Crystal	Symmetry	Method	Calculated band gap [eV]	experimental value
Ti3Co4Al8	Fm-3m	r2SCAN	0.0	-
Sr4MgSiTe2Se	P63/mmc	G0W0 with spin-orbit coupling	1.4	-
Cu$_{2}$MgAl$_{3}$PS$_{5}$	No. 115	r2SCAN	1.9	-
WCo$_{6}$Al	No. 225	r2SCAN	0.0	-
Ti(SO$_{4}$)(OH)$_{2}$	No. 2	HSE06	4.7	-
HgZn3Te4	I-42m	DD-r²SCANH with spin-orbit coupling	1.4	-
Sr$_{4}$HfTi$_{2}$O$_{10}$	No. 64	HSE06	3.5	-
monoclinic YNbO$_{4}$	-	HSE06	5.2	band gap = 4.4 eV (transmittance)
TlScW2O8	C2/c	r2SCAN	2.8	-
Cu$_{2}$MgHfTe$_{4}$	No. 111	r²SCAN+rVV10	1.7	-
La$_{2}$Si$_{2}$O$_{7}$	No. 12	HSE06	6.2	-
ordered Cd$_{0.5}$Zn$_{0.5}$Te	No. 160	HSE06	1.7	-
Ba2ZrNbO6	P-6m2	DD-r²SCANH with spin-orbit coupling	2.3	-
Li$_{4}$Ca$_{2}$Si$_{2}$S$_{3}$	No. 166	HSE06	1.4	-
BeGaAl$_{2}$GeN$_{5}$	No. 20	DD-RSH-CAM with spin-orbit coupling	5.1	-
K$_{2}$BeS$_{2}$	No. 72	HSE06	4.3	-
SrGe$_{2}$	No. 141	r2SCAN	0.0	-
Al$_{36}$IrB$_{11}$N$_{48}$	No. 1	r2SCAN	0.8	-
Y$_{5}$Ru$_{2}$Sb	No. 140	r2SCAN	0.0	-
Ba$_{2}$PdH$_{4}$	No. 14	r²SCAN+rVV10	1.4	-
LiCu5P2S8	Pm	DD-r²SCANH with spin-orbit coupling	2.3	-
Ga27As25N2	P1	r2SCAN	0.5	-
ZrSe3	P21/m	r²SCAN+rVV10	0.6	optical gap = 1.1 eV (for indirect transitions, at room temperature, from a Tauc plot of absorption, on a single crystal)
Si$_{32}$C$_{31}$	No. 111	HSE06	0.7	-